First-principles data

As measured, Co2Si (Pnma) at ambient pressure has a volume of 10.89 Å³/atom (diffraction). We ran GGA-PBEsol on Co2Si [P63/mmc] (at p = 4 GPa) and found that its cell volume per atom is 10.2 A^3/atom.
We ran GGA-PBEsol on TaSi3C2Ge2 [P3m1] and found that its mass density is 6.364 g/cc, its mean nearest-neighbour distance is 2.114 Å, its unit-cell edge length a is 3.083 Å, its c-axis lattice parameter is 13.78 Å and its average nearest-neighbor distance at the 10-coordinate Ta site is 2.914 Å.
When Ba2ZrHfO6 [P4/mmm] (at the lattice parameters of Pb2ZrHfO6) is calculated with GGA-PBE, the calculated energy band gap is 3.37 eV.
When a sheet of BiScSeTe2 (uniaxial strain of +2.4% parallel to the shortest primitive vector) is calculated with HSEsol, the ionisation energy is 5.83 eV.
When BaPbTi2O6 [P4mm] is calculated with HSE, the calculated energy band gap is 3.14 eV.
We ran GGA-PBEsol on CdZnS2 [P3m1] (-1% biaxial strain in the (0001) plane) and found that its cell volume per atom is 21.6 A^3/atom.
When PbSiBi2 [R3m] is calculated with GGA-PBE, the mean density of states in a window of roughly ±0.2 eV centred on EF is 0.405 states/eV per atom.
When TaNb5As3P3 [Cm] (+1.2% shear deformation between [010] and [001]) is calculated with GGA-PBEsol, the mean density of states in a window of roughly ±0.4 eV centred on EF is 0.266 states/eV per atom, the E(ε) − E(0) is 1.411 meV/atom and the tangential stress is 2.313 GPa.
When Ga3As2Sb [C2221] is calculated with optB88-vdW (remark: doubtful: it includes the strain energy of another functional's geometry), the configurational energy (I-4m2 ordering taken as zero) is -5.905 meV/atom.
We ran DFT-LDA on MoZrC2 [P3m1] and found that its mean density of states in a window of roughly ±0.2 eV centred on EF is 0.472 states/eV per atom.
When PbGe3 [Cm] is calculated with r²SCAN, the mean density of states in a window of roughly ±0.4 eV centred on EF is 0.125 states/eV per atom.
We ran DFT-LDA on Ni3Pd [Fm-3m] and found that its mean density of states in a window of roughly ±0.2 eV centred on EF is 1.849 states/eV per atom, its average Fermi velocity is 1.990 10⁵ m/s, its spin polarisation near the Fermi level is -57.39 % and its maximum spin magnetic moment on a single atom is 0.608 Bohr magnetons.
When WMoO6 [Pmm2] (biaxially strained by +1% in the (010) plane) is calculated with GGA-PBE (remark: doubtful: the gap is so narrow that the bands may be inverted), the directionally averaged hole effective mass (harmonic mean) is 1.714 m_e.
When Li2I3 [R-3c] is calculated with GGA-PBE, the mean density of states in a window of roughly ±0.2 eV centred on EF is 0.962 states/eV per atom.
When SnSi2O6 [C2] (at the lattice parameters of GeSi2O6) is calculated with GGA-PBE, the average electron effective mass is 0.54 m_e.
We ran r²SCAN on Mg2ScPO2 [I4/mmm] (at p = 8 GPa) and found that its unit-cell edge length a is 3.779 Å, its c-axis lattice parameter is 10.74 Å, its mass density is 3.390 g/cc, its mean nearest-neighbour distance is 2.114 Å, its minimum first-shell coordination distance d_min of O is 1.976 Å and its distance from oxygen to the furthest atom in its first coordination sphere is 2.107 Å.
When LiScS2 [P-6m2] is calculated with mBJ, the calculated energy band gap is 1.67 eV.
When Mg3SSe2 [Imm2] is calculated with HSE06@PBE, the calculated energy band gap is 3.54 eV.
When a sheet of WSeTe is calculated with GGA-PBE, the ionisation energy is 4.82 eV.
We ran r²SCAN on Ga2AlAsSb2 [P3m1] and found that its compression modulus is 58 GPa.
We ran Stillinger-Weber (force field) on Hg5SSe2Te2 [R3m] and found that its frequency of the lowest Γ-point optical mode (negative values denote imaginary frequencies) is 24.13 cm⁻¹.
When GeSi5N8 [Pm] (+1.6% axial strain along [100] at fixed cross-section) is calculated with HSE06@PBE, the calculated direct gap Eg,dir is 5.461 eV.
When Cu2AuAl [Fm-3m] (at 7.5 GPa) is calculated with GGA-PBEsol, the calculated energy band gap is 0.00 eV.
We ran DFT-LDA on Sc8AlInN10 [R-3m] (at p = 9 GPa) (remark: doubtful: the gap is so narrow that the bands may be crossed or inverted) and found that its calculated direct gap Eg,dir is 0.995 eV.